| Crystal | Space group | Case | Theory | Remark | Result | measured |
|---|---|---|---|---|---|---|
| HfTiN | Cmmm | biaxially strained by +3% in the (001) plane | LAK | - | theoretical energy band gap 0.00 eV | - |
| B1 ZrC | - | - | MACE-MPA-0 (machine-learned potential) | - | average volume per atom 13.2 Å3/atom | volume 12.98 Å³/atom (298 K, diffraction) |
| FeBC | P-6m2 | - | PBE | - | average volume per atom 8.0 Å3/atom | - |
| NbW3S7Se | Pm | biaxially strained by +2% in the (001) plane | GFN1-xTB (tight binding) | - | elastic strain energy 8.574 meV/atom; average in-plane normal stress (+ tensile, − compressive) 3.703 GPa | - |
| NdGa3 | Pm-3m | - | r2SCAN+rVV10 | - | electronic DOS in a window of about ±0.4 eV centered on the Fermi energy 0.690 states/eV per atom; largest local spin magnetic moment μ_spin 3.069 Bohr magnetons | - |
| Sn5S3Se7 | Cm | applied [010]–[100] shear of +3.6% | PET-OMAD-S+D3(BJ) (machine-learned potential) | - | elastic strain energy 3.359 meV/atom; shearing stress 1.297 GPa | - |
| LuScNi4O8 | C2/m | - | PBE | - | electronic DOS in a window of about ±0.4 eV centered on the Fermi energy 0.388 states/eV per atom | - |
| CdZnTe2 | R-3m | in the unit cell of PbZnTe2 | vdW-DF-cx | - | theoretical energy band gap 0.00 eV | - |
| Pb2TiTaO6 | P4/mmm | uniaxial [110] strain of -0.8% | LDA | doubtful | largest local spin magnetic moment μ_spin 0.000 Bohr magnetons | - |
| CdZnS2 | P3m1 | - | PBE+U | - | me* 0.16 m0 | - |
| SbSI | Pnma | uniaxial [001] strain of +1.5% | PBE+D3(BJ) | - | elastic strain energy 0.450 meV/atom; uniaxial stress σ (positive in tension) 0.353 GPa | - |
| FeAlO3 | R-3 | - | LDA | - | magnetic moment 0.00 μB/atom | FeAlO3 (orthorhombic, Pna21): saturation moment per atom 0.08 μB (powder, approximate, spontaneous magnetization per Fe) |
| CuC5As3H4S | P21 | under 4 GPa | PBE+D3(BJ) | - | theoretical energy band gap 0.00 eV | - |
| Hf3ZrO8 | P-4m2 | biaxially strained by +1.6% in the (110) plane | LDA | doubtful | mh* (harmonic average over directions) 1.143 m0 | - |
| BiSe | P21/c | - | vdW-DF-C09 | - | electronic DOS in a window of about ±0.2 eV centered on the Fermi energy 0.377 states/eV per atom; energy relative to the P-3m1 phase 146.7 meV/atom | - |
| Ge3SSeTe | P3m1 | - | PBEsol | - | theoretical smallest direct gap 0.342 eV | - |
| CdMnTe2 | Cm | biaxially strained by +0.75% in the (001) plane | PBEsol0 | - | magnetic moment 0.00 μB/atom | - |
| CdHg3SeTe3 | Pmm2 | - | PBEsol | without LO-TO splitting | highest Γ-point phonon frequency 167 cm^-1 | - |
| thortveitite-type Cd2As2O7 | - | biaxially strained by +0.75% in the (001) plane | PBE | doubtful: the differences between the cells may be largely numerical noise or rounding | me* 0.26 m0 | - |
| KTiS2 | R-3m | biaxially strained by +3% in the (11-20) plane | PBE | - | magnetic moment 0.25 μB/atom | - |
| Sc2O3 | P6/mmm | - | PBEsol | - | εs 13.5 | Sc2O3 (bixbyite, Ia-3): static permittivity 14 |
| TaVCN | P3m1 | - | SevenNet-0 (machine-learned potential) | without LO-TO splitting | highest Γ-point phonon frequency 475 cm^-1 | - |
| Ti4IrCu3 | P4/mmm | - | PBEsol | - | lattice parameter along the a axis 6.182 Å; lattice constant c 2.958 Å; ρ 8.438 g cm⁻³; mean distance to the closest neighbouring atom 2.635 Å | - |
| BiSb3Se3Te3 | R3m | under 4.5 GPa | r2SCAN+D3(BJ) | - | theoretical energy band gap 0.00 eV | - |